First-principles data

| crystal | space group | system | experiment | method | remark | result |
|---|---|---|---|---|---|---|
| cubic LaNiSb (lanthanum nickel antimonide) | F-43m, #216 | - | - | PET-OMat-S (machine-learned potential) | - | ΔHf -0.85 eV atom⁻¹ |
| orthorhombic Li2MgCl4 (lithium magnesium chloride) | Cmmm, #65 | - | - | TM | - | hole effective mass mh* harmonically averaged over directions 1.353 m_e |
| monoclinic Mg2CdI6 (magnesium cadmium iodide) | C2/m, #12 | - | - | PET-OMat-S+D3(BJ) (machine-learned potential) | - | bulk modulus K 17 GPa |
| NbCu5 | F-43m | on the lattice of ZrCu5 | - | hybrid DFT (HSE06) | - | N(E) within ~0.2 eV of EF 0.367 states/eV per atom |
| monoclinic In5N3As2 | C2, #5 | - | - | PET-OMAD-S (machine-learned potential) | - | V/N 19.7 Å³/atom |
| triclinic Na2HgBr2I2 | P1, #1 | - | - | DFT (r2SCAN) | - | average electron effective mass 0.55 m_e |
| orthorhombic VClBr3 | Pmn2_1, #31 | - | - | rVV10 | - | lowest zone-centre optic mode frequency (negative when imaginary) 21.04 1/cm |
| Rh10ZnCd | I4/mmm | - | - | PET-OMat-S (machine-learned potential) | - | Voigt–Reuss–Hill shear modulus 99.33 GPa; VRH Young's modulus 256.1 GPa; Γ-point frequency of the computational cell's topmost phonon branch 218.5 1/cm; mixing energy relative to Rh5Zn and Rh5Cd in the P4/mmm structure 9.843 meV per atom; VRH Poisson's ratio 0.289; vL (polycrystal) 5.398 km s⁻¹ |
| zinc-blende beryllium telluride | - | sheared by +2.25% between the [110] and [001] axes | unstrained BeTe (zincblende, F-43m): band gap = 2.7 eV | DFT-PBEsol | - | calculated electronic band gap 1.73 eV |
| monoclinic ScAlSe2O6F2 | Pm, #6 | - | - | SevenNet-0 (machine-learned potential) | - | V/N 13.4 Å³/atom |
| orthorhombic In2Te (indium telluride) | Cmcm, #63 | - | - | optB86b-vdW | - | calculated electronic band gap 0.00 eV |
| tetragonal ZrNb2W intermetallic | P4/mmm, #123 | - | - | PET-OMat-S (machine-learned potential) | - | elastic stiffness coefficient c44 26.59 GPa; VRH Poisson's ratio 0.388; vL (polycrystal) 4.290 km s⁻¹; S-wave velocity of the polycrystalline material 1.832 km s⁻¹; elastic-constant Debye temperature TD 231.6 K |
| LaZnAsN | R3m | - | - | HSEsol+SOC | - | N(E) within ~0.2 eV of EF 0.430 states/eV per atom; average Fermi velocity 4.418 10⁵ m/s |
| orthorhombic Ba3PdAs4 (barium palladium arsenide) | Immm, #71 | - | - | DFT (LDA) | doubtful: it includes the strain energy of another functional's geometry | ΔHf -0.89 eV atom⁻¹ |
| monoclinic TiZr2S2Se4 | C2/m, #12 | (010) in-plane biaxial strain of +1.5% | - | GFN1-xTB (tight binding) | doubtful: it relaxed to a cell whose proportions differ from the given one's by over 8% | N(E) within ~0.2 eV of EF 1.098 states/eV per atom; average in-plane stress (tensile positive) 1.158 GPa |
| RbSnH | P21/m | - | - | DFT-PBEsol | without LO-TO splitting | highest optical phonon frequency at Γ 1487 1/cm |
| tetragonal MgHfZn intermetallic | P4/nmm, #129 | - | - | BLYP | - | lowest zone-centre optic mode frequency (negative when imaginary) 83.03 1/cm |
| rhombohedral strontium zinc oxide | R-3m, #166 | (10-10) in-plane biaxial strain of +2% | - | r2SCAN+D4 | - | lowest zone-centre optic mode frequency (negative when imaginary) 115.8 1/cm; ε∞ (isotropic average) 3.195; orientationally averaged refractive index in the long-wavelength limit 1.787 |
| MgZn3Si2O8 | Cm | - | - | DFT (r2SCAN) | - | average electron effective mass 0.33 m_e |
| orthorhombic Pt2SeS | Fmmm, #69 | -0.75% uniaxial strain parallel to [100] | - | PET-OMAD-S (machine-learned potential) | - | ΔE vs. the undeformed cell 0.378 meV per atom; longitudinal stress in uniaxial tension (+) or compression (−) -0.827 GPa |
| orthorhombic MgNaN (magnesium sodium nitride) | Ama2, #40 | - | - | DFT (r2SCAN) | doubtful: the gap is so narrow that the bands may be crossed or inverted | calculated minimum vertical band gap 0.199 eV |
| monoclinic LaYBiSe (lanthanum yttrium bismuth selenide) | Cm, #8 | - | - | DFT-PBEsol | - | V/N 28.8 Å³/atom |
| rhombohedral HfSeH2 | R-3m, #166 | (0001) in-plane biaxial strain of -3% | - | r2SCAN+rVV10 | - | ΔE vs. the undeformed cell 20.19 meV per atom; average in-plane stress (tensile positive) -8.840 GPa |
| orthorhombic EuMg2Ag intermetallic | Cmcm, #63 | - | - | DFT-PBEsol | - | ΔHf -0.24 eV atom⁻¹ |
| monoclinic WNiSi2 (tungsten nickel silicide) | Cm, #8 | - | - | MACE-MPA-0 (machine-learned potential) | - | lowest zone-centre optic mode frequency (negative when imaginary) 108.5 1/cm |
| tetragonal AgHg2GaS4 (silver mercury gallium sulfide) | I-42m, #121 | (001)-plane biaxial strain: +2%, cell clamped out of plane | - | DFT (LDA) | - | lowest zone-centre optic mode frequency (negative when imaginary) 33.56 1/cm |
| cubic Pt7Ni intermetallic | Fm-3m, #225 | (001)-plane biaxial strain: +2%, cell clamped out of plane | - | DFT (r2SCAN) | doubtful | net magnetization 0.47 μB per atom |
| rhombohedral YInSe2 (yttrium indium selenide) | R3m, #160 | - | - | PET-OMat-S (machine-learned potential) | - | Voigt–Reuss–Hill shear modulus 18.12 GPa; VRH Young's modulus 46.53 GPa; elastic stiffness coefficient c11 61.21 GPa; elastic stiffness coefficient c12 20.36 GPa; elastic stiffness coefficient c13 22.64 GPa; elastic stiffness coefficient c33 70.76 GPa |
| Sr2TiPbO6 | C2/m | - | - | SOGGA | - | ΔHf -2.47 eV atom⁻¹ |
| monoclinic Ba4Se2BrCl3 | Cm, #8 | - | - | GW (G₀W₀@r2SCAN) | - | calculated electronic band gap 5.02 eV |
| orthorhombic Sn3ZnO4 (tin zinc oxide) | Amm2, #38 | (001)-plane biaxial strain: -3%, cell clamped out of plane | - | HSE06+D3 | - | average nearest-neighbor distance ⟨dNN⟩ 2.066 Å; shortest Zn–neighbor distance in the first coordination shell 1.972 Å; distance from zinc to the furthest atom in its first coordination sphere 2.009 Å |
| CoNi2Al3 | P4/mmm | - | - | MS-PBEl | - | ΔHf -0.67 eV atom⁻¹ |